{"compound": "niobium nitride", "space_group": "Pm-3m, no. 221", "method": "optB88-vdW", "remark": "without LO-TO splitting", "top zone-centre optical mode [cm^-1]": 493}
{"compound": "Sc5InAlN7", "space_group": "R3m, no. 160", "method": "PET-OMat-S+D3(BJ) (machine-learned potential)", "remark": "without LO-TO splitting", "top zone-centre optical mode [cm^-1]": 669}
{"compound": "ZrTaV2Ge2", "space_group": "P4mm, no. 99", "method": "PET-OMAD-S (machine-learned potential)", "remark": "without LO-TO splitting", "top zone-centre optical mode [cm^-1]": 305}
{"compound": "LaAuSe2", "space_group": "Pnnm, no. 58", "system": "-3% isotropic strain within the (010) plane", "method": "DFT (PBEsol)", "remark": "without LO-TO splitting", "top zone-centre optical mode [cm^-1]": 228}
{"compound": "silver indium selenide", "space_group": "R-3m, no. 166", "observed": "AgInSe2 (I-42d): highest zone-centre phonon = 219 cm⁻¹ (single crystal, polarised far-infrared reflectivity at room temperature)", "method": "DFT (PBEsol)", "remark": "without LO-TO splitting", "top zone-centre optical mode [cm^-1]": 164}
{"compound": "Ru2Al3", "space_group": "I4/mmm, no. 139", "system": "-4.5% (110) biaxial strain, out-of-plane dimension fixed", "method": "DFT (r2SCAN)", "remark": "without LO-TO splitting", "top zone-centre optical mode [cm^-1]": 481}
{"compound": "purple plague (AuAl2)", "space_group": "Fm-3m", "method": "vdW-DF", "remark": "without LO-TO splitting", "top zone-centre optical mode [cm^-1]": 242}
{"compound": "RbPtO6I", "space_group": "P312, no. 149", "system": "+0.8% isotropic strain within the (11-20) plane", "method": "DFT (PBEsol)", "remark": "without LO-TO splitting", "top zone-centre optical mode [cm^-1]": 642}